| compound | space group | system | measured | functional | remark | result |
|---|---|---|---|---|---|---|
| GaZr2(PO4)3 | R-3c | electrons | - | r2SCAN+SOC | The electrons are so heavy that they may hop rather than move in bands, which the calculation assumes | Seebeck coefficient α for a doping density of 1e+18/cm³ at 300 K -733 uV/K; Seebeck coefficient α for a doping density of 1e+19/cm³ at 300 K -534 uV/K; Seebeck coefficient α for a doping density of 1e+20/cm³ at 300 K -336 uV/K; Seebeck coefficient α for a doping density of 1e+21/cm³ at 300 K -136 uV/K |
| trigonal Ba<sub>2</sub>Sr<sub>3</sub>CaMg<sub>2</sub>Si<sub>4</sub>O<sub>16</sub> | P3m1, No. 156 | - | - | r2SCAN | has imaginary modes | most imaginary phonon frequency -136 cm-1; phonon cut-off frequency ν<sub>max</sub> 1083 cm-1; highest zone-center longitudinal optical phonon frequency 1083 cm-1 |
| rhombohedral strontium silver bismuth oxide Sr<sub>3</sub>AgBiO<sub>6</sub> | R-3c, No. 167 | - | - | r2SCAN | - | vibrational frequency with the highest IR intensity 266 cm-1; maximum IR mode intensity 1419 km/mol; total IR intensity 6374 km/mol; ω<sub>LO</sub>,max 573 cm-1 |
| hexagonal YPt<sub>2</sub>In intermetallic | P6<sub>3</sub>/mmc, No. 194 | - | - | r2SCAN | - | phonon cut-off frequency ν<sub>max</sub> 185 cm-1; first moment of the normalized phonon density of states 113 cm-1; Debye temperature θ<sub>D</sub> from the average phonon frequency 216 K; largest phonon band gap 20 cm-1; zero-point energy 20.9 meV per atom; specific heat capacity at constant volume c<sub>V</sub> (T = 298 K) 0.163 J/(g K) |
| orthorhombic lithium neodymium titanium oxide LiNdTi<sub>2</sub>O<sub>6</sub> | Pmc2<sub>1</sub>, No. 26 | - | - | r2SCAN | signs depend on the cell's orientation | e<sub>15</sub> component of the piezoelectric stress tensor -1.50 C/m²; e<sub>24</sub> component of the piezoelectric stress tensor -2.97 C/m²; e<sub>31</sub> component of the piezoelectric stress tensor -0.26 C/m²; e<sub>32</sub> component of the piezoelectric stress tensor -1.16 C/m²; e<sub>33</sub> component of the piezoelectric stress tensor -3.77 C/m² |
| Sr2IrO4 | I41/acd | - | volume = 13.89 Å³/atom (diffraction) | r2SCAN | - | average volume per atom 13.9 A^3/atom |
| ZnAl2SeS3 | P1 | - | - | r2SCAN | - | max. thickness-shear k² 0.8 %; largest thin-film piezoelectric coefficient e<sub>31</sub>,f 0.16 C/m²; energy-harvesting figure of merit FOM_max 0.36 GPa |
| orthorhombic lutetium yttrium oxide LuY<sub>7</sub>O<sub>12</sub> | I2<sub>1</sub>2<sub>1</sub>2<sub>1</sub>, No. 24 | - | - | r2SCAN | - | enthalpy of formation -3.87 eV per atom |
| monoclinic ordered RuAs<sub>0.5</sub>P<sub>1.5</sub> | Pm, No. 6 | - | - | r2SCAN | signs depend on the cell's orientation | nonlinear optical coefficient d<sub>11</sub> 71.2 pm/V; nonlinear optical coefficient d<sub>33</sub> 26.5 pm/V; nonlinear optical coefficient d<sub>12</sub> 16.1 pm/V; nonlinear optical coefficient d<sub>32</sub> 12.2 pm/V; nonlinear optical coefficient d<sub>31</sub> 7.31 pm/V; nonlinear optical coefficient d<sub>13</sub> 7.19 pm/V |
| Mg3Nb6O11 | P-3m1 | - | - | r2SCAN+SOC | The undoped crystal's own electrons and holes change the coefficient by 10 μV/K or more up to 10¹⁹ per cm³ at 600 K and up to 10²⁰ at 900 K, and the second set's often at heavier doping and lower temperature too. Those values, of which some even have their sign reversed, hang on the gap, and on giving electrons and holes the same relaxation time. r2SCAN usually makes a gap too narrow. HSE06 gives these bands a gap of 1.20 eV | undoped thermopower at 300 K with ∇T along a -98 uV/K; undoped thermopower at 600 K with ∇T along a 1 uV/K; undoped thermopower at 900 K with ∇T along a 28 uV/K; undoped c-axis Seebeck coefficient at 300 K -515 uV/K; undoped c-axis Seebeck coefficient at 600 K -371 uV/K; undoped c-axis Seebeck coefficient at 900 K -283 uV/K |
| monoclinic Hg<sub>2</sub>WO<sub>4</sub> (mercury(I) tungstate) | C2/c, No. 15 | at 600 K | - | r2SCAN+rVV10 | - | intragranular κ<sub>lat</sub> along the a axis (grain size 100 nm) 1.1 W m⁻¹ K⁻¹; lattice contribution to the thermal conductivity along b within one grain of size 100 nm 0.56 W m⁻¹ K⁻¹; c-axis lattice thermal conductivity of a single 100 nm grain 1.2 W m⁻¹ K⁻¹ |
| Ba2V2O7 | P-1 | holes | - | HSE06+SOC | - | Seebeck coefficient α for a doping density of 1e+18/cm³ at 900 K 792 uV/K; Seebeck coefficient α for a doping density of 1e+19/cm³ at 900 K 593 uV/K; Seebeck coefficient α for a doping density of 1e+20/cm³ at 900 K 395 uV/K; Seebeck coefficient α for a doping density of 1e+21/cm³ at 900 K 195 uV/K |
| tetragonal Ba<sub>2</sub>TeSe<sub>2</sub> | I4/mmm, No. 139 | - | - | r2SCAN+SOC | - | electrical conductivity per relaxation time σ/τ of the undoped material at 900 K 0.0015 ×10¹⁸ per Ω m s |
| dorallcharite (TlFe<sub>3</sub>(SO<sub>4</sub>)<sub>2</sub>(OH)<sub>6</sub>) | - | - | - | r2SCAN+U and HSE06 | - | vibrational frequency with the highest IR intensity 988 cm-1; maximum IR mode intensity 3890 km/mol; total IR intensity 21479 km/mol; ω<sub>LO</sub>,max 3635 cm-1 |
| tetragonal K<sub>3</sub>O(NO<sub>2</sub>) | I4cm, No. 108 | - | - | r2SCAN | - | ε<sub>inf</sub> 5.19; ionic contribution to the dielectric constant 5.54; index of refraction 2.28; optical birefringence 0.052; reflectance in the transparent region below the gap 0.152; electronic contribution to the polarizability 18.5 Å³ per formula unit |
| CuPt-ordered InAs<sub>0.5</sub>P<sub>0.5</sub> | R3m, No. 160 | - | - | r2SCAN | - | Fröhlich polaron binding energy E<sub>p</sub> (hole) 8 meV; Fröhlich binding energy for electrons 3 meV |
| monoclinic cesium chromium selenide CsCr<sub>5</sub>Se<sub>8</sub> | C2/m, No. 12 | - | - | r2SCAN | - | first moment of the normalized phonon density of states 167 cm-1; Debye temperature θ<sub>D</sub> from the average phonon frequency 321 K; largest phonon band gap 19 cm-1; zero-point energy 31.2 meV per atom; specific heat capacity at constant volume c<sub>V</sub> (T = 298 K) 0.320 J/(g K) |
| tetragonal MgZrRh<sub>4</sub>Zn<sub>2</sub> intermetallic | P4/mmm, No. 123 | - | - | r2SCAN | - | ρ(300 K) 9.2 μΩ·cm |
| trigonal silver copper nickel fluoride AgCuNiF<sub>6</sub> | P-31c, No. 163 | - | - | r2SCAN+U | - | Ag-projected ⟨ω<sub>ph</sub>⟩ 107 cm-1; Cu-projected ⟨ω<sub>ph</sub>⟩ 262 cm-1; Ni-projected ⟨ω<sub>ph</sub>⟩ 228 cm-1; F-projected ⟨ω<sub>ph</sub>⟩ 285 cm-1 |
| monoclinic HgC<sub>4</sub>N<sub>3</sub>H<sub>5</sub>Cl<sub>2</sub> | P2<sub>1</sub>/m, No. 11 | - | - | r2SCAN+rVV10 | - | vibrational Helmholtz energy A<sub>vib</sub> at 50 K 177 meV per atom; vibrational Helmholtz energy A<sub>vib</sub> at 100 K 175 meV per atom; vibrational Helmholtz energy A<sub>vib</sub> at 200 K 165 meV per atom; vibrational Helmholtz energy A<sub>vib</sub> at 298 K 150 meV per atom; vibrational Helmholtz energy A<sub>vib</sub> at 600 K 82 meV per atom; vibrational Helmholtz energy A<sub>vib</sub> at 1000 K -50 meV per atom |
| rhombohedral SrCaNF | R3m, No. 160 | - | - | r2SCAN | without LO-TO splitting | highest optical phonon frequency at Γ 459 cm-1 |
| Rb2ZrAs2S6 | P-3 | - | - | r2SCAN+rVV10 | - | phonon cut-off frequency ν<sub>max</sub> 390 cm-1; first moment of the normalized phonon density of states 178 cm-1; Debye temperature θ<sub>D</sub> from the average phonon frequency 341 K; largest phonon band gap 71 cm-1; zero-point energy 33.0 meV per atom; specific heat capacity at constant volume c<sub>V</sub> (T = 298 K) 0.419 J/(g K) |
| HgCd4Se5 | R3m | holes | - | HSE06+SOC | - | Seebeck coefficient α for a doping density of 1e+18/cm³ at 600 K 539 uV/K; Seebeck coefficient α for a doping density of 1e+19/cm³ at 600 K 344 uV/K; Seebeck coefficient α for a doping density of 1e+20/cm³ at 600 K 170 uV/K; Seebeck coefficient α for a doping density of 1e+21/cm³ at 600 K 71 uV/K |
| Ca2Ge | Pnma | at 300 K | - | r2SCAN | - | upper cut-off frequency enclosing 50% of the integrated spectral thermal conductivity κ(ω) 54 cm-1; upper cut-off frequency enclosing 90% of the integrated spectral thermal conductivity κ(ω) 144 cm-1 |
| tetragonal AgCuInGaTe<sub>4</sub> | I-4, No. 82 | - | - | r2SCAN+SOC | The undoped crystal's own electrons and holes change the coefficient by 10 μV/K or more up to 10¹⁸ per cm³ at 600 K and up to 10¹⁹ at 900 K, and the second set's often at heavier doping and lower temperature too. Those values, of which some even have their sign reversed, hang on the gap, and on giving electrons and holes the same relaxation time. r2SCAN usually makes a gap too narrow. HSE06 gives these bands a gap of 0.90 eV | Seebeck coefficient at zero doping and T = 300 K -531 uV/K; Seebeck coefficient at zero doping and T = 600 K -260 uV/K; Seebeck coefficient at zero doping and T = 900 K -170 uV/K |
| orthoferrite samarium ferrite | Pnma, No. 62 | at 600 K | - | r2SCAN+U | - | heat-carrier mean free path (median) 24 nm; median speed of heat-carrying phonons 3.0 km s⁻¹; thermal-conductivity-weighted median phonon lifetime 6.8 ps |
| monoclinic potassium neodymium palladium oxide KNdPdO<sub>3</sub> | C2/m, No. 12 | at 300 K | - | r2SCAN | - | median group velocity of heat-carrying phonons along the direction of lowest thermal conductivity 1.7 km s⁻¹; median τ of heat-carrying phonons along the direction of lowest κ 14 ps |
| orthorhombic CaGa<sub>2</sub>O<sub>4</sub> (monocalcium gallate) | Ama2, No. 40 | holes | - | r2SCAN+SOC | - | Seebeck coefficient α for a doping density of 1e+18/cm³ at 900 K 721 uV/K; Seebeck coefficient α for a doping density of 1e+19/cm³ at 900 K 523 uV/K; Seebeck coefficient α for a doping density of 1e+20/cm³ at 900 K 327 uV/K; Seebeck coefficient α for a doping density of 1e+21/cm³ at 900 K 150 uV/K |
| tetragonal Lu<sub>2</sub>Si<sub>2</sub>O<sub>7</sub> (lutetium disilicate) | P4<sub>3</sub>2<sub>1</sub>2, No. 96 | - | - | r2SCAN | - | powder d<sub>eff</sub> 0.00 pm/V; largest nonlinear optical coefficient d with fundamental and second harmonic polarised in the same direction 0.00 pm/V |
| triclinic V<sub>2</sub>Si<sub>2</sub>O<sub>7</sub> | P-1, No. 2 | - | - | r2SCAN+U | - | average self-force constant of V 300 N/m; average self-force constant of Si 717 N/m; average self-force constant of O 332 N/m |
| orthorhombic BaGe<sub>2</sub>O<sub>5</sub> (barium digermanate) | Cmce, No. 64 | - | - | r2SCAN | - | directionally averaged linear thermal expansion coefficient α<sub>L</sub> at 100 K 6.1 ppm/K; directionally averaged linear thermal expansion coefficient α<sub>L</sub> at 200 K 9.0 ppm/K; directionally averaged linear thermal expansion coefficient α<sub>L</sub> at 300 K 10.5 ppm/K; directionally averaged linear thermal expansion coefficient α<sub>L</sub> at 400 K 11.2 ppm/K; directionally averaged linear thermal expansion coefficient α<sub>L</sub> at 500 K 11.6 ppm/K; directionally averaged linear thermal expansion coefficient α<sub>L</sub> at 700 K 12.0 ppm/K |
| 6H-Ba<sub>3</sub>FeRu<sub>2</sub>O<sub>9</sub> | - | at 600 K | - | r2SCAN+U | - | upper cut-off frequency enclosing 50% of the integrated spectral thermal conductivity κ(ω) 58 cm-1; upper cut-off frequency enclosing 90% of the integrated spectral thermal conductivity κ(ω) 189 cm-1 |